Relaxed structures from a DFT study of interstitial Ar in YOF (R-3m)

They can include metastable forms and reference structures, such as a clean host or a free molecule. Learned potentials proposed many of the starting structures, and made any amorphous part.

A periodic cell (ArF22O22Y22), relaxed in HSE06:
67
Lattice="7.5924 -6.5752 0 -7.5924 -2.1917 6.2998 -1.8981 -7.6711 -6.2998" pbc="T T T"
F 0.005 -8.627 -5.566
Y 3.792 -13.159 -4.539
Y -1.939 -9.842 -4.478
Y 1.927 -9.847 -4.478
O 3.799 -10.951 -3.98
O -1.911 -7.68 -3.974
O 1.914 -7.676 -3.982
O -0.005 -10.954 -3.829
O -0.01 -13.169 -2.256
O -5.707 -9.851 -2.313
O 1.924 -9.863 -2.258
O 5.688 -9.872 -2.322
O -1.918 -9.844 -2.252
O -3.807 -6.581 -2.29
O -0.017 -6.575 -2.322
Y 5.695 -7.666 -1.765
Y -0.04 -4.404 -1.823
Y -3.806 -10.958 -1.737
Y -0.005 -10.956 -1.678
Y 3.809 -10.965 -1.731
Y -5.7 -7.68 -1.728
Y -1.906 -7.659 -1.726
Y 1.905 -7.671 -1.74
F -1.916 -12.064 -0.683
F 1.899 -12.059 -0.702
F -5.578 -11.978 -0.737
F -7.607 -8.765 -0.714
F -3.816 -8.77 -0.677
F 0.014 -8.755 -0.69
F 3.818 -8.747 -0.691
F 1.901 -5.631 -0.742
F -1.915 -5.489 -0.731
F -0.131 -2.111 -0.734
Ar 1.893 -3.303 0.005
F -1.926 -14.269 0.69
F -3.787 -10.958 0.72
F -0.004 -10.957 0.699
F -5.713 -7.686 0.687
F -1.881 -7.669 0.676
F 1.906 -7.674 0.716
F 5.672 -7.65 0.735
F -0.148 -4.451 0.721
F 3.937 -4.465 0.722
F -3.78 -4.379 0.68
Y -1.913 -12.053 1.73
Y -7.602 -8.773 1.736
Y -3.79 -8.781 1.722
Y 0.004 -8.761 1.724
Y 3.798 -8.754 1.732
Y -5.695 -5.484 1.677
Y -1.897 -5.483 1.736
Y 1.896 -5.521 1.823
O -1.89 -9.862 2.283
O 1.905 -9.848 2.255
O -7.622 -6.58 2.255
O -3.784 -6.598 2.251
O 0.008 -6.584 2.31
O 3.777 -6.578 2.328
O -1.909 -3.275 2.324
O -5.694 -5.488 3.831
O -3.784 -8.765 3.968
O 0.016 -8.764 3.966
O -1.897 -5.497 3.98
Y -3.765 -6.606 4.477
Y -5.693 -3.254 4.479
Y -0.008 -6.593 4.566
F -1.874 -7.704 5.562

A periodic cell (ArF22O22Y22, charge -1, net moment 1 μB), relaxed in HSE06 with forces of up to 0.14 eV/Å left:
67
Lattice="7.5924 -6.5752 0 -7.5924 -2.1917 6.2998 -1.8981 -7.6711 -6.2998" pbc="T T T"
F -0.004 -8.631 -5.542
Y 3.808 -13.147 -4.545
Y 1.924 -9.857 -4.482
Y -1.943 -9.847 -4.482
O 3.802 -10.942 -3.981
O -1.909 -7.679 -3.972
O 1.913 -7.676 -3.987
O -0.003 -10.948 -3.837
O -5.636 -9.883 -2.284
O 1.931 -9.853 -2.261
O 5.685 -9.883 -2.321
O -1.917 -9.838 -2.253
O -3.802 -6.576 -2.284
O -0.019 -6.574 -2.316
O -0.013 -13.104 -2.218
Y -5.74 -7.705 -1.759
Y 5.677 -7.679 -1.758
Y -0.031 -4.393 -1.822
Y -3.786 -10.978 -1.736
Y 3.802 -10.973 -1.729
Y -0.003 -10.941 -1.683
Y -1.92 -7.66 -1.72
Y 1.904 -7.665 -1.748
F 1.897 -5.62 -0.758
F -1.924 -12.06 -0.67
F 1.907 -12.055 -0.698
F -5.557 -11.995 -0.724
F -7.609 -8.77 -0.664
F -3.81 -8.767 -0.67
F 3.813 -8.75 -0.689
F 0.016 -8.746 -0.687
F -1.911 -5.489 -0.731
F -0.148 -2.127 -0.724
Ar 1.895 -3.29 -0.001
F -1.919 -14.267 0.685
F -3.789 -10.953 0.728
F -0.014 -10.962 0.694
F -5.715 -7.696 0.683
F -1.888 -7.675 0.667
F 1.91 -7.674 0.662
F 5.674 -7.649 0.733
F 3.941 -4.451 0.72
F -3.774 -4.381 0.668
F -0.143 -4.448 0.72
Y -1.908 -12.044 1.727
Y -7.603 -8.777 1.745
Y -3.778 -8.781 1.718
Y -5.696 -5.501 1.679
Y -1.913 -5.464 1.733
Y 0.042 -8.737 1.756
Y 3.76 -8.723 1.768
Y 1.894 -5.597 1.864
O 1.907 -9.914 2.216
O -1.897 -9.866 2.281
O -7.629 -6.589 2.258
O -3.783 -6.604 2.25
O -0.063 -6.559 2.281
O 3.847 -6.543 2.307
O -1.907 -3.269 2.319
O -5.695 -5.495 3.834
O -3.79 -8.763 3.969
O -0.056 -8.804 3.989
O -1.894 -5.502 3.978
Y -5.694 -3.174 4.432
Y -3.755 -6.595 4.48
Y 0.032 -6.624 4.529
F -1.882 -7.699 5.564

A periodic cell (ArF22O22Y22, charge -2), relaxed in HSE06 with forces of up to 0.14 eV/Å left:
67
Lattice="7.5924 -6.5752 0 -7.5924 -2.1917 6.2998 -1.8981 -7.6711 -6.2998" pbc="T T T"
F 0.001 -8.63 -5.543
Y 3.826 -13.135 -4.553
Y -1.947 -9.853 -4.489
Y 1.916 -9.863 -4.491
O 1.994 -14.179 -4.018
O 3.801 -10.932 -3.982
O -1.902 -7.681 -3.974
O 1.913 -7.675 -3.989
O -0.004 -10.928 -3.836
O -5.586 -9.905 -2.255
O 5.685 -9.892 -2.319
O -1.918 -9.832 -2.252
O 1.936 -9.849 -2.264
O -3.798 -6.573 -2.287
O -0.019 -6.574 -2.313
O -0.018 -13.047 -2.193
Y -5.796 -7.732 -1.792
Y 1.904 -7.662 -1.753
Y -0.022 -4.388 -1.813
Y -3.772 -10.995 -1.734
Y 3.799 -10.982 -1.728
Y -0.003 -10.923 -1.681
Y -1.933 -7.66 -1.717
Y 5.662 -7.689 -1.749
F 1.894 -5.622 -0.756
F -1.931 -12.051 -0.657
F -5.541 -12.009 -0.709
F 1.913 -12.05 -0.696
F -3.803 -8.762 -0.661
F 3.808 -8.755 -0.69
F 0.018 -8.739 -0.687
F -1.911 -5.496 -0.735
F -0.163 -2.145 -0.711
F -7.614 -8.765 -0.623
Ar 1.896 -3.291 -0.001
F 1.914 -7.681 0.62
F -1.914 -14.261 0.685
F -0.02 -10.967 0.694
F -3.79 -10.948 0.733
F -5.717 -7.704 0.682
F -1.895 -7.682 0.659
F 5.674 -7.648 0.732
F -3.768 -4.389 0.654
F -0.16 -4.433 0.704
F 3.96 -4.429 0.706
Y -1.905 -12.038 1.725
Y -3.766 -8.781 1.714
Y -5.695 -5.521 1.677
Y -1.928 -5.448 1.731
Y -7.604 -8.78 1.75
Y 0.097 -8.71 1.789
Y 3.709 -8.69 1.806
Y 1.888 -5.665 1.893
O 1.911 -9.971 2.191
O -3.781 -6.61 2.248
O -1.903 -9.872 2.284
O -7.634 -6.593 2.261
O -0.113 -6.537 2.251
O -1.905 -3.264 2.321
O -5.694 -5.517 3.834
O -3.797 -8.761 3.971
O -0.101 -8.837 4.013
O -1.894 -5.507 3.976
Y -5.69 -3.107 4.404
Y 0.081 -6.657 4.491
Y -3.75 -6.588 4.486
F -1.882 -7.7 5.565

A periodic cell (ArF22O22Y22, charge +1, net moment 1 μB), relaxed in HSE06:
67
Lattice="7.5924 -6.5752 0 -7.5924 -2.1917 6.2998 -1.8981 -7.6711 -6.2998" pbc="T T T"
F 0.001 -8.602 -5.58
Y 3.789 -13.147 -4.541
Y -2.002 -9.804 -4.526
Y 1.991 -9.808 -4.523
O -0.005 -10.957 -3.99
O 3.807 -10.937 -3.988
O -1.928 -7.672 -3.983
O 1.925 -7.665 -3.981
O 0 -13.115 -2.303
O -1.882 -9.871 -2.305
O 1.873 -9.886 -2.303
O 5.68 -9.888 -2.314
O -5.71 -9.842 -2.308
O -3.816 -6.573 -2.295
O -0.03 -6.586 -2.322
Y 5.697 -7.678 -1.762
Y -0.096 -4.442 -1.78
Y -3.798 -10.958 -1.744
Y -0.012 -10.952 -1.672
Y 3.79 -10.963 -1.739
Y -5.69 -7.667 -1.739
Y -1.914 -7.674 -1.735
Y 1.898 -7.679 -1.746
F -1.912 -12.054 -0.684
F 1.894 -12.054 -0.667
F -5.55 -11.981 -0.72
F -3.793 -8.78 -0.701
F -0.004 -8.758 -0.687
F 3.789 -8.768 -0.712
F -7.598 -8.718 -0.729
F 1.893 -5.649 -0.721
F -1.933 -5.505 -0.733
F -0.143 -2.108 -0.714
Ar 1.895 -3.29 0
F -1.896 -14.249 0.708
F 0 -10.964 0.665
F -3.766 -10.938 0.728
F -5.695 -7.684 0.684
F -1.905 -7.663 0.698
F 1.899 -7.726 0.727
F 5.643 -7.65 0.731
F -0.151 -4.46 0.716
F 3.937 -4.468 0.711
F -3.786 -4.388 0.682
Y -1.896 -12.054 1.737
Y -7.597 -8.764 1.742
Y -3.784 -8.768 1.732
Y -0.009 -8.776 1.736
Y 3.787 -8.776 1.736
Y -5.686 -5.49 1.672
Y -1.901 -5.485 1.741
Y 1.895 -5.589 1.779
O -1.883 -9.87 2.292
O 1.894 -9.902 2.3
O -7.573 -6.557 2.299
O -3.816 -6.571 2.301
O 0.011 -6.6 2.305
O 3.773 -6.595 2.32
O -1.921 -3.272 2.32
O -3.771 -8.77 3.98
O 0.019 -8.751 3.976
O -5.693 -5.487 3.987
O -1.88 -5.499 3.978
Y -3.698 -6.637 4.523
Y -5.696 -3.184 4.518
Y 0.005 -6.571 4.561
F -1.851 -7.697 5.566

A periodic cell (ArF22O22Y22), relaxed in DD-RSH-CAM with forces of up to 0.14 eV/Å left:
67
Lattice="7.5924 -6.5752 0 -7.5924 -2.1917 6.2998 -1.8981 -7.6711 -6.2998" pbc="T T T"
F 0.003 -8.629 -5.556
Y 3.791 -13.155 -4.539
Y -1.945 -9.834 -4.47
Y 1.937 -9.842 -4.47
O 3.798 -10.949 -3.976
O -1.917 -7.678 -3.972
O 1.913 -7.676 -3.978
O -0.005 -10.956 -3.835
O -0.01 -13.174 -2.259
O 1.924 -9.856 -2.257
O 5.688 -9.876 -2.324
O -5.709 -9.849 -2.316
O -1.924 -9.846 -2.252
O -3.81 -6.58 -2.288
O -0.02 -6.574 -2.324
Y 5.7 -7.669 -1.765
Y -0.043 -4.405 -1.832
Y -3.81 -10.962 -1.734
Y -0.005 -10.959 -1.687
Y 3.805 -10.962 -1.734
Y -5.7 -7.68 -1.724
Y -1.909 -7.661 -1.729
Y 1.908 -7.664 -1.739
F -1.915 -12.063 -0.684
F 1.897 -12.058 -0.696
F -5.576 -11.98 -0.742
F -7.607 -8.766 -0.716
F -3.818 -8.771 -0.676
F 0.014 -8.757 -0.693
F 3.821 -8.745 -0.693
F 1.901 -5.627 -0.749
F -1.917 -5.49 -0.736
F -0.132 -2.109 -0.737
Ar 1.894 -3.297 0.002
F -1.928 -14.272 0.691
F -3.786 -10.956 0.725
F -0.002 -10.959 0.696
F -5.714 -7.686 0.691
F -1.88 -7.669 0.675
F 1.906 -7.676 0.718
F 5.67 -7.647 0.743
F -0.144 -4.451 0.727
F 3.935 -4.465 0.727
F -3.78 -4.381 0.681
Y -1.915 -12.056 1.729
Y -7.604 -8.778 1.734
Y -3.79 -8.783 1.725
Y 0.002 -8.761 1.724
Y 3.799 -8.753 1.73
Y -5.694 -5.486 1.688
Y -1.892 -5.48 1.735
Y 1.897 -5.529 1.83
O -3.776 -6.598 2.249
O -1.889 -9.864 2.283
O 1.906 -9.846 2.255
O -7.626 -6.585 2.255
O 0.011 -6.586 2.311
O 3.776 -6.579 2.334
O -1.909 -3.272 2.328
O -5.694 -5.486 3.836
O -3.777 -8.765 3.967
O 0.018 -8.764 3.96
O -1.894 -5.5 3.974
Y -3.757 -6.608 4.468
Y -5.694 -3.246 4.472
Y -0.007 -6.595 4.568
F -1.875 -7.706 5.555

A periodic cell (ArF22O22Y22, charge -1, net moment 1 μB), relaxed in DD-RSH-CAM:
67
Lattice="7.5924 -6.5752 0 -7.5924 -2.1917 6.2998 -1.8981 -7.6711 -6.2998" pbc="T T T"
F -0.005 -8.63 -5.533
Y 3.807 -13.143 -4.548
Y 1.924 -9.854 -4.48
Y -1.944 -9.846 -4.48
O 1.951 -14.211 -3.988
O 3.799 -10.94 -3.977
O -1.915 -7.68 -3.969
O 1.915 -7.676 -3.982
O -0.003 -10.946 -3.831
O -5.635 -9.883 -2.286
O 1.932 -9.851 -2.262
O 5.687 -9.885 -2.326
O -1.922 -9.838 -2.253
O -3.804 -6.574 -2.285
O -0.021 -6.574 -2.32
O -0.013 -13.102 -2.219
Y -5.742 -7.707 -1.756
Y 5.679 -7.683 -1.755
Y -0.03 -4.396 -1.824
Y -3.79 -10.982 -1.73
Y 3.804 -10.971 -1.727
Y -0.005 -10.939 -1.682
Y -1.921 -7.659 -1.721
Y 1.906 -7.66 -1.746
F 1.898 -5.622 -0.767
F -1.926 -12.057 -0.67
F 1.907 -12.052 -0.697
F -5.552 -11.997 -0.726
F -7.61 -8.771 -0.663
F -3.809 -8.767 -0.668
F 0.017 -8.747 -0.691
F 3.815 -8.748 -0.691
F -1.912 -5.491 -0.738
F -0.153 -2.13 -0.728
Ar 1.895 -3.29 -0.001
F -1.921 -14.269 0.688
F -3.787 -10.952 0.734
F -0.013 -10.965 0.694
F -5.716 -7.696 0.687
F -1.889 -7.675 0.665
F 1.911 -7.673 0.66
F 5.673 -7.647 0.74
F -3.772 -4.384 0.668
F -0.148 -4.446 0.722
F 3.946 -4.448 0.724
Y -1.91 -12.046 1.724
Y -7.605 -8.782 1.743
Y -3.778 -8.783 1.718
Y -5.694 -5.504 1.679
Y -1.909 -5.46 1.728
Y 0.043 -8.735 1.753
Y 3.759 -8.72 1.767
Y 1.893 -5.602 1.868
O 1.907 -9.916 2.217
O -1.895 -9.868 2.282
O -7.631 -6.591 2.258
O -3.777 -6.604 2.25
O -0.064 -6.559 2.283
O -1.906 -3.267 2.324
O -5.695 -5.497 3.828
O -3.784 -8.762 3.966
O -0.057 -8.806 3.984
O -1.894 -5.504 3.973
Y -5.694 -3.169 4.429
Y -3.754 -6.596 4.477
Y 0.033 -6.627 4.53
F -1.881 -7.7 5.557

A periodic cell (ArF22O22Y22, charge -2), relaxed in DD-RSH-CAM:
67
Lattice="7.5924 -6.5752 0 -7.5924 -2.1917 6.2998 -1.8981 -7.6711 -6.2998" pbc="T T T"
F 0 -8.627 -5.532
Y 3.821 -13.132 -4.556
Y -1.951 -9.852 -4.487
Y 1.917 -9.86 -4.487
O 1.994 -14.179 -4.013
O 3.8 -10.931 -3.978
O -1.908 -7.681 -3.971
O 1.914 -7.676 -3.986
O -0.005 -10.918 -3.83
O -5.587 -9.904 -2.257
O 5.687 -9.895 -2.323
O -1.924 -9.832 -2.252
O 1.937 -9.847 -2.264
O -3.796 -6.568 -2.29
O -0.021 -6.574 -2.316
O -0.02 -13.047 -2.195
Y -5.794 -7.732 -1.788
Y 1.906 -7.658 -1.753
Y -0.023 -4.39 -1.815
Y -3.775 -10.998 -1.728
Y 3.8 -10.979 -1.726
Y -0.005 -10.92 -1.681
Y -1.934 -7.66 -1.716
Y 5.665 -7.694 -1.746
F 1.895 -5.625 -0.766
F -5.534 -12.011 -0.708
F -1.933 -12.045 -0.654
F 1.913 -12.045 -0.694
F -3.8 -8.762 -0.658
F 3.809 -8.753 -0.695
F 0.019 -8.74 -0.693
F -1.912 -5.497 -0.743
F -0.172 -2.151 -0.712
F -7.614 -8.765 -0.62
Ar 1.896 -3.29 -0.002
F 1.915 -7.681 0.617
F -1.916 -14.264 0.691
F -0.019 -10.972 0.692
F -3.789 -10.946 0.74
F -5.719 -7.702 0.688
F -1.897 -7.681 0.655
F 5.676 -7.645 0.737
F -3.766 -4.395 0.652
F -0.167 -4.43 0.702
F 3.968 -4.424 0.708
Y -1.906 -12.038 1.724
Y -3.764 -8.783 1.713
Y -5.694 -5.522 1.677
Y -1.923 -5.444 1.725
Y -7.604 -8.784 1.751
Y 0.095 -8.71 1.784
Y 3.713 -8.688 1.803
Y 1.889 -5.671 1.895
O 1.913 -9.971 2.193
O -3.775 -6.61 2.248
O -1.904 -9.875 2.287
O -7.636 -6.595 2.261
O -0.112 -6.538 2.254
O -1.903 -3.266 2.328
O -5.693 -5.526 3.827
O -3.791 -8.761 3.968
O -0.101 -8.837 4.008
O -1.898 -5.506 3.97
Y -5.691 -3.101 4.402
Y 0.079 -6.659 4.494
Y -3.747 -6.59 4.484
F -1.884 -7.703 5.561

A periodic cell (ArF22O22Y22, charge +1, net moment 1 μB), relaxed in DD-RSH-CAM:
67
Lattice="7.5924 -6.5752 0 -7.5924 -2.1917 6.2998 -1.8981 -7.6711 -6.2998" pbc="T T T"
F 0.001 -8.596 -5.568
Y 3.778 -13.139 -4.541
Y -2.051 -9.775 -4.545
Y 2.039 -9.778 -4.539
O -0.006 -10.953 -3.992
O 3.812 -10.929 -3.976
O -1.945 -7.669 -3.98
O 1.939 -7.666 -3.986
O -0.008 -13.075 -2.316
O -5.712 -9.857 -2.304
O -1.843 -9.89 -2.321
O 1.841 -9.902 -2.319
O 5.69 -9.883 -2.307
O -3.823 -6.571 -2.296
O -0.019 -6.591 -2.336
Y 1.898 -7.674 -1.755
Y 5.691 -7.669 -1.761
Y -0.05 -4.421 -1.814
Y -3.796 -10.96 -1.749
Y 3.794 -10.968 -1.727
Y -5.698 -7.671 -1.73
Y -1.906 -7.666 -1.738
Y -0.005 -10.955 -1.55
F -1.909 -12.053 -0.665
F 1.889 -12.05 -0.661
F -5.546 -11.988 -0.705
F -3.777 -8.786 -0.721
F 0.004 -8.763 -0.674
F 3.772 -8.774 -0.725
F -7.602 -8.71 -0.747
F 1.888 -5.643 -0.714
F -1.919 -5.506 -0.746
F -0.143 -2.109 -0.696
Ar 1.896 -3.288 0.073
F -1.916 -14.26 0.702
F -0.005 -10.961 0.693
F -3.761 -10.937 0.728
F -5.689 -7.694 0.684
F -1.89 -7.669 0.685
F 1.899 -7.71 0.722
F 5.632 -7.643 0.73
F -0.148 -4.463 0.735
F 3.933 -4.47 0.736
F -3.776 -4.386 0.687
Y -7.599 -8.763 1.727
Y -3.772 -8.762 1.726
Y -0.012 -8.774 1.748
Y 3.776 -8.781 1.737
Y -5.675 -5.498 1.73
Y -1.894 -5.485 1.73
Y -1.896 -12.059 1.751
Y 1.892 -5.642 1.766
O -1.884 -9.869 2.298
O 1.892 -9.867 2.278
O -7.605 -6.579 2.272
O -3.775 -6.591 2.274
O 0.014 -6.611 2.316
O 3.763 -6.607 2.331
O -1.925 -3.258 2.319
O -5.688 -5.494 3.902
O -3.782 -8.763 3.976
O 0.015 -8.762 3.983
O -1.88 -5.486 3.969
Y -3.737 -6.611 4.488
Y -5.698 -3.237 4.489
Y -0.006 -6.578 4.568
F -1.869 -7.686 5.555
